DFT results

When tetragonal AuTh2 (I4/mcm) is calculated with MACE-MPA-0 (machine-learned potential), the E_f is -0.43 eV atom⁻¹.

When monoclinic Mo4SSe7 (Cm) (+2.4% isotropic strain within the (100) plane) is calculated with GFN1-xTB (tight binding), the directionally averaged hole effective mass (harmonic mean) is 1.249 mₑ, the E_strained − E_unstrained is 10.94 meV atom⁻¹ and the avg. in-plane stress (+ = tension) is 3.522 GPa.

When trigonal Bi2Mg2Ba (P-3m1) is calculated with DFT (LDA), the unit-cell edge length a is 4.811 Å, the c-axis length is 8.108 Å, the ρ is 6.169 g/cm^3 and the average nearest-neighbor distance ⟨d_NN⟩ is 3.041 Å. In the lab, Bi2Mg2Ba (P-3m1) shows a = 4.86, c = 8.22 Å (Al2CaSi2 type, X-ray diffraction) and a density of 5.95 g/cm³ (Al2CaSi2 type, X-ray density).

We ran DFT-PBEsol on cubic TlMgLi2 (Fm-3m) and found that its N(E) within ~0.2 eV of E_F is 0.306 states/eV per atom, its average v_F is 10.13 10⁵ m/s, its Drude plasma energy ħω_p averaged over directions is 6.648 eV and its (ρλ)_avg over directions is 11.29 10⁻¹⁶ Ω m².

We ran DFT (LDA) on trigonal Pb3Si3C4Ge2 (P3m1) and found that its calculated electronic band gap is 0.00 eV.

When tetragonal Hf2BiNaO6 (P4mm) is calculated with DFT-PBEsol (remark: doubtful), the directionally averaged hole effective mass (harmonic mean) is 1.820 mₑ.

We ran PW91 on trigonal AlTi2Hf2N3 (P-3m1) (+0.75% isotropic strain within the (0001) plane) and found that its N(E) within ~0.4 eV of E_F is 0.304 states/eV per atom.

We ran rev-vdW-DF2 on trigonal SnPbCu2Te5 (P3m1) and found that its average volume per atom is 27.5 Å³ per atom.

We ran SevenNet-l3i5 (machine-learned potential) on tetragonal YGa2Sc2N5 (I-4m2) (remark: without LO-TO splitting) and found that its maximum zone-center phonon frequency (no LO-TO splitting) is 664 1/cm.

When orthorhombic NbTaP2 (Imm2) (-3% isotropic strain within the (010) plane) is calculated with DFT-PBEsol, the E_strained − E_unstrained is 30.18 meV atom⁻¹ and the avg. in-plane stress (+ = tension) is -10.61 GPa.

When hexagonal MgSe2 (P63/mmc) is calculated with PET-OMAD-S (machine-learned potential), the average volume per atom is 24.4 Å³ per atom.

When TaMo3 (Immm) is calculated with DFT-PBE, the calculated electronic band gap is 0.00 eV.

We ran SevenNet-l3i5+D3(BJ) (machine-learned potential) on orthorhombic tridymite (silica) (C2221) (under uniaxial strain of +0.8% in the [100] direction) and found that its average volume per atom is 14.8 Å³ per atom. Measurements on unstrained SiO2 (C2221) find a volume of 15.08 Å³/atom (diffraction).

When WC-type tantalum nitride is calculated with DFT-r2SCAN (remark: without LO-TO splitting), the maximum zone-center phonon frequency (no LO-TO splitting) is 541 1/cm.

When tetragonal AlAuNa2Cl6 (P4/mmm) is calculated with SCAN (remark: doubtful), the N(E) within ~0.2 eV of E_F is 0.058 states/eV per atom.

We ran DFT-r2SCAN on trigonal Al2AsSb (P3m1) and found that its electron band mass is 0.13 mₑ.